Simulation summary

Mo<sub>3</sub>S<sub>3</sub>SeTe<sub>2</sub> [No. 8] by HSE06+D3 → mean spacing of the layers 6.684 Å
Sb<sub>2</sub>SnTe<sub>4</sub>Se [No. 1] by MS-B86bl (remark: doubtful: it includes the strain energy of another functional's geometry) → energy of mixing from Sb2SnSe5 and Sb2SnTe5 in the P1 structure 5.383 meV/atom
YHfSb [No. 129], neutral hafnium monovacancy, calculated in a cell of 24 atoms by revTPSS → density of states within about 0.4 eV of the Fermi level 0.793 states/eV per atom
CaRh<sub>2</sub>GeP [No. 107] by r2SCAN meta-GGA → formation energy -0.99 eV/atom
Sn<sub>3</sub>Sb<sub>4</sub> [No. 12] by HSE06 hybrid DFT → density of states within about 0.4 eV of the Fermi level 0.287 states/eV per atom
Ti6Bi2N [P-3m1], (0001) surface, 14.4 Å film by PET-OMAD-S (machine-learned potential) → surface energy 1.49 J/m2
Ta2Nb4MoC7 [R-3m], B substituting for C (site 2 of 4), 4.76% B by r2SCAN+SOC → density of states within about 0.4 eV of the Fermi level 0.375 states/eV per atom
MgZn<sub>3</sub>S<sub>4</sub> [No. 121], chlorine at the sulfur position, site fraction 1/16 by DFT (PBEsol) (remark: doubtful) → calculated widest gap near the Fermi level 2.201 eV; vs measured: Zn0.75Mg0.25S (alloy, P63mc): band gap = 3.95 eV (film, 300 K, optical transmission)
Ti<sub>3</sub>SnC [No. 127] by r2SCAN meta-GGA → formation energy -0.68 eV/atom
HfSeTe [No. 12], neutral hydrogen interstitial, calculated in a cell of 36 atoms by SCAN+rVV10 → density of states within about 0.4 eV of the Fermi level 0.199 states/eV per atom
akimotoite (MgSiO<sub>3</sub>), antimony at the magnesium position, site fraction 1/14 by r2SCAN+rVV10 → substitution energy 9.33 eV
AlIn<sub>3</sub>Ga<sub>6</sub>P<sub>10</sub> [No. 1] by r2SCAN meta-GGA → hole mass (harmonic mean over directions) 0.277 m_e, energy of mixing from In2Ga3P5 and Al2Ga3P5 in the Imm2 structure 0.542 meV/atom
BiTaO<sub>4</sub> [No. 2], nickel at the tantalum position (site 1 of 2), site fraction 1/4 by HSE06 hybrid DFT → calculated widest gap near the Fermi level 1.937 eV, calculated gap between filled and empty levels 0.997 eV, net spin moment of the cell 1 μB, largest spin moment on one atom 0.339 μB; vs measured: undoped BiTaO4 (P-1): band gap = 3.06 eV (powder, UV-vis diffuse reflectance)
BeCd<sub>2</sub>O<sub>3</sub> [No. 36], (110)-oriented surface, 10.0 Å thick layer by r2SCAN+D3(BJ)-ATM → ionization energy 5.43 eV
SrZrCu10 [Pmmm], neutral H interstitial, 24-atom cell by r2SCAN meta-GGA → largest shift of a host atom 0.087 Å
ZrSSe [No. 156], chlorine at the selenium position (site 5 of 5), site fraction 1/15 by r2SCAN+D3(BJ) (remark: doubtful: the moment doesn't fit the electron count, so bands are partly filled on this k-mesh) → net spin moment of the cell 0.556 μB, largest spin moment on one atom 0.104 μB
Y<sub>2</sub>S<sub>2</sub>Se [No. 71], arsenic at the sulfur position, site fraction 1/14 by DFT-LDA → net spin moment of the cell 1 μB, largest spin moment on one atom 0.614 μB
MgZn<sub>2</sub>O<sub>3</sub> [No. 164], neutral magnesium monovacancy, 48 atoms per supercell, pure elements as reference by r2SCAN meta-GGA → formation energy 8.10 eV
Ga2Al2P3As [Pm], neutral Ga interstitial, 32-atom cell, from the pure elements by TM (remark: doubtful: it includes the strain energy of another functional's geometry) → formation energy 2.93 eV
SrTaIr2Al [I-4m2], (100) surface, 8.4 Å film by DFT (PBEsol) → work function 3.73 eV
BaAg<sub>2</sub>SnS<sub>2</sub>Se<sub>2</sub> [No. 5] by HSE06 hybrid DFT → lattice constant a 10.88 Å, lattice constant b 7.436 Å, lattice constant c 6.995 Å, density 5.298 g/cm³, mean distance to the nearest neighbour 2.571 Å, mean distance from Ba to its 8 nearest neighbours 3.411 Å
Co3Cu3S8 [R-3m] by DFT (PBEsol) → lattice constant a 6.598 Å, lattice constant c 16.57 Å
Zn<sub>3</sub>SbI<sub>3</sub> [No. 6], bismuth at the antimony position, site fraction 1/4 by vdW-DF-cx (remark: doubtful: it includes the strain energy of another functional's geometry) → substitution energy 0.55 eV
K<sub>2</sub>S<sub>2</sub>O<sub>5</sub> [No. 11], (010)-oriented surface, 6.1 Å thick layer by r2SCAN meta-GGA → surface energy 0.30 J/m2
Co<sub>4</sub>Ni<sub>5</sub> [No. 139], (100)-oriented surface, 7.4 Å thick layer by r2SCAN meta-GGA → mean distance to the nearest neighbour 2.376 Å, distance between the film's outermost nuclei 6.011 Å, shortest distance between two atoms 2.307 Å
Au<sub>8</sub>Ag [No. 139], (110)-oriented surface, 18.3 Å thick layer by PET-OMat-S (machine-learned potential) → surface energy 0.79 J/m2
YAuCuSi<sub>2</sub>, (100)-oriented slab, thickness ≈ 10 Å, Cd substituted for the outermost Au by HSE06 hybrid DFT → work function 4.39 eV
Zn<sub>3</sub>S<sub>2</sub>Se [No. 157], (10-10)-oriented surface, 5.8 Å thick layer by HSE06 hybrid DFT → ionization energy 6.81 eV
K<sub>4</sub>AuCuAsP [No. 8] by DFT (PBEsol) → longitudinal speed of sound in a polycrystal 3.175 km/s, transverse speed of sound in a polycrystal 1.724 km/s, elastic Debye temperature 191.0 K
LiSeAsS [No. 6], neutral selenium-on-sulfur antisite defect, calculated in a cell of 48 atoms by HSE06 hybrid DFT → calculated widest gap near the Fermi level 0.530 eV, calculated gap between filled and empty levels 0.530 eV
YF<sub>3</sub> [No. 165], (0001)-oriented surface, 3.5 Å thick layer by r2SCAN meta-GGA → surface energy 0.59 J/m2
Gd2S3 [Pnma], (001) surface, 22.6 Å film by HSE06 hybrid DFT → net magnetic moment 2.80 μB/atom